Computed values

HSE06 run on HgIn4As4Se [R3m] (remark: doubtful: the gap is so narrow that the bands may be inverted) finished: electron effective mass = 0.02 mₑ
LDA run on TiVCo2Sb2 [P-4m2] finished: total magnetic moment per atom = 0.16 μ_B/atom
rMS-RPBEl run on CaMgIn [I4/mmm] finished: cell volume per atom = 29.3 Å^3/atom
r2SCAN run on RaSrSTe [R3m], under uniaxial strain of +1% in the [0001] direction finished: cell volume per atom = 37.0 Å^3/atom
r2SCAN+rVV10 run on NiAu4Li [P4/mmm] finished: formation enthalpy = -0.12 eV per atom
PBEsol run on Cu2CdGeS4 [I-42m] (remark: without LO-TO splitting) finished: highest phonon wavenumber at q = 0 (without LO–TO splitting) = 369 cm-1 [lab value: Cu2CdGeS4 (Pmn21): highest zone-centre phonon = 388 cm⁻¹ (powder, 295 K, micro-Raman)]
optB88-vdW run on Sn3PbSi2 [Imm2], on the lattice of Sn3GeSi2 finished: electronic density of states near the Fermi level (within about 0.2 eV) = 0.053 states/eV per atom
r2SCAN+SOC run on Hf2Si [I4/mcm] finished: cell volume per atom = 18.5 Å^3/atom
LDA run on tetragonal BaNi2P4 (remark: doubtful: it includes the strain energy of another functional's geometry) finished: formation enthalpy = -0.75 eV per atom
LDA run on In4Bi3N [P-43m] finished: electronic density of states near the Fermi level (within about 0.4 eV) = 0.477 states/eV per atom
PBEsol run on La2PtCu [Amm2] finished: formation enthalpy = -0.63 eV per atom
PBEsol run on NbB4 [P6_3/mmc] finished: theoretical band gap Eg = 0.00 eV
WC run on TiCr5 [C2/m], -0.8% biaxial strain in the (010) plane finished: cell volume per atom = 11.8 Å^3/atom
HSE06+D3 run on SnCl4 [I-42m] finished: theoretical band gap Eg = 5.06 eV
PBEsol run on LuSbO4 [I4_1/a] (remark: doubtful: the cell is unstable against strain in DFT) finished: c11 = 285.0 GPa, c12 = 137.9 GPa, c13 = 77.18 GPa, c33 = 231.6 GPa, c44 = 25.91 GPa
optB88-vdW run on TiPtTe4 [P-3m1] finished: electronic density of states near the Fermi level (within about 0.2 eV) = 0.474 states/eV per atom
r2SCAN run on Ca3MgO4 [Cmmm], under uniaxial strain of +0.8% in the [001] direction finished: theoretical band gap Eg = 4.47 eV
HSE06 run on C49 HfGe2 (remark: without LO-TO splitting) finished: highest phonon wavenumber at q = 0 (without LO–TO splitting) = 243 cm-1
PET-OMAD-S (machine-learned potential) run on AgNbWAl9 [Fmm2] (remark: without LO-TO splitting) finished: highest phonon wavenumber at q = 0 (without LO–TO splitting) = 356 cm-1
HSEsol run on Y2Ag2Ga [Cmmm], at the lattice parameters of Y2Cu2Ga finished: theoretical band gap Eg = 0.00 eV
LDA (VWN) run on Ca2CuO3 [Immm] finished: electronic density of states near the Fermi level (within about 0.2 eV) = 0.119 states/eV per atom
r2SCAN run on InAlBAs3 [Pmn2_1] finished: formation enthalpy = -0.19 eV per atom
PBEsol run on Ga3BP3As [Amm2] (remark: doubtful) finished: average electronic part of the relative permittivity = 11.53, n∞ (orientational average) = 3.395
PBEsol run on Ti4AuAsC2 [P-6m2] finished: electronic density of states near the Fermi level (within about 0.2 eV) = 0.692 states/eV per atom, isotropic shear modulus μ (Hill approximation) = 48.48 GPa, Young's modulus E in the Hill approximation = 133.3 GPa, c11 = 222.2 GPa, c12 = 172.8 GPa, c13 = 126.4 GPa